First-principles data

Compound; Space group; Case; Functional; Result; lab value
barite-type EuSO₄; -; -; HSE06 hybrid DFT; Eg^HSE06 4.19 eV; -
K₂CuVS₄ (potassium copper vanadium sulfide); Fddd; -; DFT (PBE); volume per atom 25.9 A^3/atom; -
TiNbCN; R3m; -; r2SCAN meta-GGA; "modulus of elasticity in shear 188.5 GPa; tensile modulus 466 GPa"; TiNbCN (alloy, Fm-3m): Young's modulus 460 GPa (sound velocity)
Li2Mn3F8; P-1; -; r²SCAN+U; "density ρ 3.62 g/cm3; E_hull (compound itself excluded from the hull) 22 meV per atom"; -
MgIn2Se4; I-42m; -; r²SCAN+rVV10; net magnetization 0.00 μB/atom; -
K4IrO5; P-1; -; r2SCAN meta-GGA; "density ρ 4.40 g/cm3; E_hull (compound itself excluded from the hull) -11 meV per atom; E_coh per atom 3.85 eV per atom"; -
Gd-Cd-Zn compound GdCdZn; P6₃/mmc; -; r2SCAN meta-GGA; theoretical Eg 0.00 eV; -
Mn₅P₂Te₂; P3̄m1; -; r2SCAN meta-GGA; theoretical Eg 0.00 eV; -
ScOCl; Pmmn; -; r²SCAN+rVV10; "density ρ 2.90 g/cm3; E_hull (compound itself excluded from the hull) 18 meV per atom; E_coh per atom 6.12 eV per atom"; -
WMoO₃N; Pc; -; r2SCAN meta-GGA; theoretical smallest direct gap 0.77 eV; -
Fe₂BTe₄O₁₂; I2₁2₁2₁; -; r²SCAN+U; "maximum local moment m_max 3.78 μB; saturation magnetization 0.00 T; ferromagnetic stabilization energy relative to the lowest competing magnetic order -3.6 meV per magnetic atom"; -
WIrSi (tungsten iridium silicide); Pnma; -; r2SCAN meta-GGA; "modulus of elasticity in shear 109.8 GPa; tensile modulus 292 GPa"; -
Ba₄TiSi₃O₁₂; P1; -; HSE06 hybrid DFT; "theoretical smallest direct gap 5.76 eV; density ρ 4.38 g/cm3; E_hull (compound itself excluded from the hull) 37 meV per atom"; -
Ac2NiO4; P4/nmm; -; r²SCAN+U+rVV10; volume per atom 15.3 A^3/atom; -
Cu-Zn-Ga compound CuZn₅Ga; C2/m; spin-restricted; r2SCAN meta-GGA; ΔHf 0.02 eV per atom; -
La2Hf4O11; C2; -; r2SCAN meta-GGA; ΔHf -3.72 eV per atom; -